IrB (P$\bar{6}$m2) by SCAN => DOS within ~0.2 eV of E$_{F}$ 0.359 states/eV per atom, mean magnitude of the group velocity on the Fermi surface 5.329 10⁵ m/s
Hf$_{3}$Co (P4/mmm) by PBEsol+DMFT => largest paramagnetic-state d-shell local moment at long times 0.415 μB, largest instantaneous d-shell magnetic moment 1.475 μB, QP mass enhancement 1.278
AlSe (Fm$\bar{3}$m) by MACE-MPA-0 (machine-learned potential) => Γ-point frequency of the computational cell's topmost phonon branch 179.9 1/cm
Ga$_{3}$AlAs$_{2}$Sb$_{2}$ (R3m), uniaxial strain ∥ [1$\bar{1}$00]: +2%, transverse dimensions constant by GAM (remark: without LO-TO splitting) => highest Γ-point phonon frequency 322 1/cm
Hf2ZnN (P63/mmc), at 3 GPa by DFT-HSE06 => mean atomic volume 15.4 A^3/atom
Ca$_{2}$PbI$_{6}$ (C2/m) by r2SCAN+rVV10 => harmonic mean of the directional hole effective masses 1.024 m₀
Sr$_{2}$NF (R$\bar{3}$m) by PET-MAD-S 1.6 (machine-learned potential) => Voigt–Reuss–Hill shear modulus 41.45 GPa, Hill-averaged Young's modulus 100.2 GPa, C$_{11}$ 121.6 GPa, C$_{12}$ 32.42 GPa, C$_{13}$ 25.45 GPa, C$_{33}$ 107.4 GPa
NaCaMgInBr$_{6}$ (R3) by HSE03+SOC => minimum optical phonon frequency ω$_{min}$ at the Γ point (imaginary modes negative) 36.49 1/cm
Sn$_{2}$TaSe$_{4}$Te$_{2}$ (C2/m) by DFT-r2SCAN => formation energy per atom -0.43 eV atom⁻¹
PdTe$_{2}$ (P$\bar{3}$m1) by mBEEF => mean atomic volume 23.7 A^3/atom; vs lab value: volume 23.90 Å³/atom (113 K, diffraction)
Nb$_{3}$Te$_{2}$ (I4/mmm), (001) biaxial strain, ε = -2% by r2SCAN+D3(BJ) => DOS within ~0.2 eV of E$_{F}$ 0.423 states/eV per atom, E(ε) − E(0) 15.34 meV atom⁻¹, half-trace of the in-plane stress tensor (compression negative) -5.709 GPa
Hf$_{2}$CoSn$_{3}$ (Cmmm) by PBEsol+SOC => computed energy band gap 0.00 eV